First-principles data

With PET-MAD-S 1.6 (machine-learned potential), we obtain for Ba2Ca2Ag4BiSb3 (space group Cm, #8) a frequency of the lowest Γ-point optical mode (negative values denote imaginary frequencies) of 35.66 1/cm.
With MACE-MPA-0 (machine-learned potential), we obtain for InAl3BAs5 (space group R3m, #160) a bulk elastic modulus of 72 GPa.
Calculations on CoFe8Pt3 (space group P2/m, #10) with DFT-PBEsol yield a frequency of the lowest Γ-point optical mode (negative values denote imaginary frequencies) of 55.93 1/cm.
With DFT-HSE06, we obtain for CaAu5Pb2 (space group Immm, #71) a density of electronic states g(E) within roughly 0.2 eV on either side of the Fermi level of 0.268 states/eV per atom.
Calculations on VCoGe (space group Pnma, #62) (-2.4% equibiaxial strain in (001), other strain components zero) with optB88-vdW (remark: doubtful: the average over energy may be far from the value at the Fermi level itself, and can even change the other way) yield a density of electronic states g(E) within roughly 0.4 eV on either side of the Fermi level of 0.847 states/eV per atom.
With EAM (force field), we obtain for L12 TiPd3 (space group Pm-3m, #221) (under uniaxial strain of -1.2% in the [111] direction) a strain-induced change in total energy of 1.045 meV atom⁻¹ and a σ_uniaxial (tensile > 0) of -1.786 GPa.
Calculations on ZrCo4Cu (space group F-43m, #216) (tetrahedral magnetic structure) with BLYP yield a density of electronic states g(E) within roughly 0.2 eV on either side of the Fermi level of 1.878 states/eV per atom, a maximum local spin moment of 0.402 μB and an energy relative to the state initialized with parallel spins of 95.36 meV per Co atom.
With HSE06+D3(BJ), we obtain for Ti3S2Te4 (space group P3m1) a calculated bandgap of 0.0 eV.
With DFT-r2SCAN, we obtain for Cs2PdHgBr6 (space group I4/mmm) (-1% uniaxial strain along [100]) a mean atomic volume of 35 Å³/atom.
With HISS, we obtain for Nb2Sn2S7Se (space group P3m1, #156) (P = 1 GPa) a calculated bandgap of 0.0 eV.
With DFT-HSE06, we obtain for SrInAlS4 (space group P4/nbm) a mean atomic volume of 26 Å³/atom.
Calculations on mawsonite Cu6Fe2SnS8 (+3% biaxial strain parallel to (001)) with PET-OMat-S (machine-learned potential) (remark: not the ground state) yield a mean atomic volume of 18 Å³/atom. In the lab, unstrained Cu6Fe2SnS8 (P-4m2) shows a volume of 18.22 Å³/atom (diffraction).
With PET-OMat-S (machine-learned potential), we obtain for Pt3Fe4 (space group R3, #146) a bulk elastic modulus of 167 GPa.
Calculations on SrFeAlSe4 (space group P4/nbm) with rSCAN yield a net magnetic moment μ of 0.7 μ_B/atom.
Calculations on RuAsSe (space group P2_1, #4) (+1% biaxial strain parallel to (001)) with PET-OMAD-S (machine-learned potential) yield a strain-induced change in total energy of 3.427 meV atom⁻¹ and a mean in-plane stress σ∥ (positive = tensile) of 3.107 GPa.
With PET-OMat-S (machine-learned potential), we obtain for ScCrMo4 (space group C2/m) a bulk elastic modulus of 183 GPa.